wurtzite ZnS
functional: DFT (PBEsol)
calculated band gap: 2.2 eV
experimental value: band gap = 3.91 eV (2H, 2 K, gap at Gamma)

cubic GaV3C in Pm-3m
functional: hybrid DFT (HSE06)
calculated band gap: 0.0 eV

trigonal BAl2P2As in P3m1
functional: MVS
calculated band gap: 1.5 eV

orthorhombic PF3 in Ama2
functional: DFT (LDA)
calculated band gap: 5.5 eV

trigonal Ga3AlAsSb3 in P3m1
functional: optB88-vdW
calculated band gap: 0.0 eV

tetragonal CrZr8 in I4/mmm
functional: HISS
calculated band gap: 0.0 eV

monoclinic Ca5SrSe6 in C2/m
functional: hybrid DFT (HSE06)
calculated band gap: 3.0 eV

orthorhombic CoNiSe3 in Cmc2_1
functional: DFT (LDA)
calculated band gap: 0.0 eV

Mg3Pd4Ga2 in P-3m1
functional: DFT (PBEsol)
calculated band gap: 0.0 eV

monoclinic TiZn2Ag4GeS8 in C2, cell parameters taken from Ag4Zn2TiGeSe8
functional: hybrid DFT (HSE06)
calculated band gap: 2.2 eV

cinnabar (HgS)
functional: GW (G0W0 from PBE)
calculated band gap: 2.2 eV
experimental value: band gap = 2.0 eV

tetragonal In5Ta4Zn in P4/mmm
functional: hybrid DFT (HSE06)
calculated band gap: 0.0 eV

rhombohedral HfY4Si3O14 in R-3m
functional: LAK
calculated band gap: 4.7 eV

InGa3BP5 in R3m, -1.5% biaxial strain in the (11-20) plane
functional: evGW0@r²SCAN
calculated band gap: 0.9 eV

orthorhombic YCa3NP2 in Immm, +1.5% axial strain in the [001] direction
functional: GW (G0W0 from HSE06)
calculated band gap: 1.7 eV

tetragonal MoTaN in P4/nmm, +1% axial strain in the [001] direction
functional: DFT (PBEsol)
calculated band gap: 0.0 eV

cubic NbCrSrBaO6 in F-43m, spin-restricted
functional: WC
calculated band gap: 0.0 eV

Rh2CuAl4 in R-3m
functional: vdW-DF
calculated band gap: 0.0 eV

tetragonal BiScBa2N6 in P4/mmm, +0.8% axial strain in the [110] direction
functional: HISS
calculated band gap: 0.0 eV

tetragonal AgCoCaSi2 in I-4m2, cell parameters taken from CaCoCuSi2
functional: DFT (r2SCAN)
calculated band gap: 0.0 eV

tetragonal Ni2PtFe2Mn in P4mm, -1% biaxial strain parallel to (001)
functional: DFT (r2SCAN)
remark: doubtful
calculated band gap: 0.0 eV

cubic NO2 in Im-3
functional: r²SCAN+D4
calculated band gap: 3.1 eV

tetragonal FeYB in P4/nmm, external pressure of 16 GPa
functional: PBEsol+DMFT
calculated band gap: 0.0 eV

GaAlNBi in P3m1, on the lattice of GaAlNSb
functional: LAK
calculated band gap: 0.0 eV